Computed values

MS2 predicts that hexagonal VSi2 has an a-axis length of 4.535 Å and a unit-cell edge length c of 6.312 Å. Experiment gives it a = 4.57, c = 6.37 Å (C40).
vdW-DF3-opt2 predicts that FeB-type ThSi has an a-axis length of 7.939 Å, a b-axis lattice constant of 4.119 Å and a unit-cell edge length c of 5.875 Å. In experiments on it, a = 7.88, b = 4.15, c = 5.89 Å (diffraction, on the paper's own axes).
r2SCAN+D3 gives BaMgF4 in Cmc21, #36 an a-axis length of 4.117 Å, a b-axis lattice constant of 14.371 Å and a unit-cell edge length c of 5.792 Å. In experiments on BaMgF4 (Cmc21), a = 4.127, b = 14.514, c = 5.82 Å (250 K, diffraction, on the paper's own axes).
revTPSS predicts that β-SeCl4 (remark: it relaxed far from the starting structure) has an a-axis length of 19.622 Å, a b-axis lattice constant of 10.493 Å, a unit-cell edge length c of 18.318 Å and a ∠(a, c) of 116.62 degrees.
AM05 predicts that Ba2Cu3O4Cl2 in I4/mmm has an a-axis length of 5.478 Å and a unit-cell edge length c of 14.257 Å. Measurements on it find a = 5.517, c = 13.808 Å (diffraction).
HSEsol predicts that sphene (CaTiSiO5) in C2/c, #15 has an a-axis length of 6.531 Å, a b-axis lattice constant of 8.624 Å, a unit-cell edge length c of 6.986 Å and a ∠(a, c) of 113.88 degrees.
HSEsol gives rock-salt CaO in Fm-3m an a-axis length of 4.753 Å. In experiments on it, a = 4.8 Å (sodium chloride structure, 298 K).
r2SCANh predicts that CdI2-type CoBr2 has an a-axis length of 3.754 Å and a unit-cell edge length c of 6.371 Å. Experiment gives it a = 3.69 Å.
r2SCAN+D3 predicts that EuZn2P2 in P-3m1, #164 has an a-axis length of 4.033 Å and a unit-cell edge length c of 6.833 Å. Experimentally, it has a = 4.085, c = 7.002 Å (trigonal anti-La2O3 (CaAl2Si2) type, single crystal, 213 K, single-crystal X-ray diffraction).
revTPSS gives rhombohedral BiFeO3 in R3c, #161 an a-axis length of 5.575 Å and a unit-cell edge length c of 13.705 Å. When it is measured, a = 5.572, c = 13.853 Å (295 K, X-ray powder diffraction).
HSEsol gives DyAs in Fm-3m an a-axis length of 5.745 Å. Measurements on it find a = 5.78 Å (diffraction).
revTPSS gives LaCu2 in P6/mmm, #191 an a-axis length of 4.276 Å and a unit-cell edge length c of 3.784 Å. Measurements on it find a = 4.346, c = 3.82 Å (300 K, powder X-ray diffraction).
RPBE gives body-centered cubic Rb an a-axis length of 5.859 Å. Measurements on it find a = 5.605 Å (bcc).
LAK predicts that EuSe2 in I4/mcm, #140 has an a-axis length of 6.496 Å and a unit-cell edge length c of 7.836 Å. In the lab, it shows a = 6.396, c = 7.859 Å (tetragonal, single crystal, 273 K, single-crystal X-ray diffraction).
r2SCANh gives SrCd2Sb2 in P-3m1, #164 an a-axis length of 4.744 Å and a unit-cell edge length c of 7.874 Å. Measurements on it find a = 4.709, c = 7.822 Å (diffraction).
PBE0 gives alpha-BeH2 an a-axis length of 4.115 Å, a b-axis lattice constant of 8.924 Å and a unit-cell edge length c of 7.618 Å. Measurements on BeH2 (Ibam) find a = 4.16, b = 9.082, c = 7.707 Å (diffraction, on the paper's own axes).
HSE gives Rb(H2SeO3)(HSeO3) in P212121, #19 an a-axis length of 6.034 Å, a b-axis lattice constant of 6.475 Å and a unit-cell edge length c of 18.075 Å. As measured, it has a = 5.899, b = 6.243, c = 17.909 Å (diffraction, on the paper's own axes).
optB88-vdW predicts that Cs2AgSbCl6 double perovskite has an a-axis length of 10.697 Å. As measured, Cs2AgSbCl6 (Fm-3m) has a = 10.701 Å (powder X-ray diffraction).
LDA predicts that Na2Be4(B2O5)(BO3)2 in P1 has an a-axis length of 8.760 Å, a b-axis lattice constant of 12.558 Å, a unit-cell edge length c of 15.083 Å, an α of 90.02 degrees, a ∠(a, c) of 89.98 degrees and an angle between the a and b axes of 69.48 degrees.
SCAN predicts that bromellite (BeO) has an a-axis length of 2.687 Å and a unit-cell edge length c of 4.366 Å. Experimentally, it has a = 2.7, c = 4.39 Å (hexagonal).
revPBE predicts that Bi2Hg3S2Cl8 in C2/m has an a-axis length of 13.415 Å, a b-axis lattice constant of 7.765 Å, a unit-cell edge length c of 9.837 Å and a ∠(a, c) of 114.42 degrees. Experimentally, it has a = 12.938, b = 7.383, c = 9.261 Å (on the paper's own axes).
rVV10 gives L12 Mn3Ir in Pm-3m, #221 an a-axis length of 3.699 Å. In experiments on Mn3Ir (Pm-3m), a = 3.78 Å (L12 (AuCu3 type)).
r2SCAN+D3 gives Heusler-type Mn3Si an a-axis length of 5.619 Å. When it is measured, a = 5.722 Å (cubic DO3 (ordered Fe3Al type), powder X-ray diffraction).
BEEF-vdW predicts that Ba4Ge3S9Cl2 in P63, #173 has an a-axis length of 10.049 Å and a unit-cell edge length c of 12.272 Å. As measured, Ba4Ge3S9Cl2 (P63) has a = 9.82, c = 12.054 Å (293 K, diffraction).
r2SCANh predicts that Ba2HgS5 in Pnma, #62 has an a-axis length of 12.228 Å, a b-axis lattice constant of 8.718 Å and a unit-cell edge length c of 8.423 Å. When it is measured, a = 12.19, b = 8.677, c = 8.371 Å (293 K, diffraction, on the paper's own axes).
revPBE+D3 predicts that CoCO3 in R-3c (remark: D3 may have made this false) has an a-axis length of 4.687 Å and a unit-cell edge length c of 14.854 Å. In experiments on it, a = 4.658, c = 14.958 Å (calcite type (cobalticalcite), 299 K, X-ray diffraction).
RPBE predicts that PrNi5 in P6/mmm, #191 has an a-axis length of 5.041 Å and a unit-cell edge length c of 4.010 Å. When PrNi5 (P6/mmm) is measured, a = 4.957, c = 3.976 Å (CaCu5 type).
r2SCAN0 gives Heusler Mn2VGa in Fm-3m an a-axis length of 6.252 Å. In experiments on it, a = 5.905 Å (L21, 298 K).
LAK gives YAuGe in P63mc, #186 an a-axis length of 4.479 Å and a unit-cell edge length c of 7.509 Å. As measured, YAuGe (P63mc) has a = 4.41, c = 7.309 Å (diffraction).
revPBE+D3 gives vacancy-ordered double perovskite Cs2SnBr6 in Fm-3m an a-axis length of 10.985 Å. As measured, it has a = 10.79 Å (J1_1 (K2PtCl6 type), diffraction).
GGA-PBE gives Re3B in Cmcm, #63 an a-axis length of 2.905 Å, a b-axis lattice constant of 9.397 Å and a unit-cell edge length c of 7.337 Å. Experimentally, Re3B (Cmcm) has a = 2.89, b = 9.313, c = 7.258 Å (diffraction, on the paper's own axes).
r2SCANh gives CsGeB3O7 in Pna21, #33 an a-axis length of 9.562 Å, a b-axis lattice constant of 9.844 Å and a unit-cell edge length c of 7.006 Å. In experiments on CsGeB3O7 (Pna21), a = 9.542, b = 9.823, c = 7.009 Å (293 K, diffraction, on the paper's own axes).